DFT results

Au2ZrSn in Fm-3m by DFT (r2SCAN) => volume 20 Å³/atom
orthorhombic Ni2RuZnGa2 in Pmma, no. 51 by DFT (r2SCAN) => volume 12 Å³/atom
tetragonal LaPrMg4 in P4/nmm, no. 129 by DFT (r2SCAN) => volume 28 Å³/atom
Sr7Cu4S4 in P-3m1 by DFT (PBE) => volume 28 Å³/atom
reidite-type hafnium silicate by DFT (LDA) => volume 9 Å³/atom; vs measured: HfSiO4 (I41/amd): volume 10.73 Å³/atom (diffraction)
orthorhombic LaRh3Si2 in Imma, no. 74 by DFT (r2SCAN) => volume 16 Å³/atom
orthorhombic CsLa3SbTe in Immm, no. 71, non-spin-polarized by DFT (PBE) => volume 42 Å³/atom
orthorhombic Pr2Ni3Ge5 in Ibam, no. 72 by DFT (r2SCAN) => volume 17 Å³/atom
face-centered cubic actinium, non-spin-polarized by DFT (r2SCAN) => volume 46 Å³/atom
monoclinic Rb2Si5O11 in C2, no. 5 by r2SCAN+rVV10 => volume 17 Å³/atom
monoclinic MoIrPd in P2/m, no. 10 by DFT (r2SCAN) => volume 15 Å³/atom
cubic Hf15NbNi16Sn16 in I-43m, no. 217 by DFT (r2SCAN) => volume 19 Å³/atom
NbIrSn in F-43m by DFT (r2SCAN) => volume 20 Å³/atom
BaAgBi in P63/mmc by DFT (r2SCAN) => volume 34 Å³/atom; vs measured: volume 32.17 Å³/atom (293 K, diffraction)
MgCu2-type SrAl2 in Fd-3m, no. 227 by DFT (PBE) => volume 24 Å³/atom